Within GW (G₀W₀@PBE), AlBNP [P3m1, trigonal] (pressurized to 4 GPa) is found to have a calculated direct gap E<sub>g</sub>,dir of 2.433 eV. Within B3LYP, γ-copper monobromide is found to have a calculated direct gap E<sub>g</sub>,dir of 1.876 eV. In experiments on it, the band gap is 3.05 eV (zinc blende, 298 K). β-cristobalite silicon(IV) oxide [I-42d, tetragonal] (under uniaxial strain of -1% in the [001] direction) was studied in GW (G₀W₀@PBE), where its calculated direct gap E<sub>g</sub>,dir equals 8.953 eV. When unstrained SiO2 (P42/mnm) is measured, the optical gap is 8.75 eV (single crystal, 290 K, optical absorption threshold). Within PW91, hexagonal diamond Si [P63/mmc] (+2% biaxial strain in the (0001) plane) is found to have a calculated direct gap E<sub>g</sub>,dir of 0.602 eV. Experimentally, unstrained Si (phase not stated) has a smallest direct gap of 3.4 eV (4.2 K, at Γ point). CdPbS<sub>2</sub> [P-4m2, tetragonal] was studied in HSE06@PBE, where its calculated direct gap E<sub>g</sub>,dir equals 1.953 eV. AlGaN<sub>3</sub>Sc [P3m1, trigonal] (in the ScInAlN<sub>3</sub> lattice) was studied in DFT (PBEsol), where its calculated direct gap E<sub>g</sub>,dir equals 1.888 eV. GeSi<sub>3</sub> [Fmm2, orthorhombic] (under uniaxial strain of +2% in the [100] direction) was studied in RPBE, where its calculated direct gap E<sub>g</sub>,dir equals 0.207 eV. Within DFT (PBEsol), wulfenite (lead molybdenum oxide) [I4<sub>1</sub>/a, tetragonal] (in the BaMoO<sub>4</sub> lattice) is found to have a calculated direct gap E<sub>g</sub>,dir of 3.054 eV.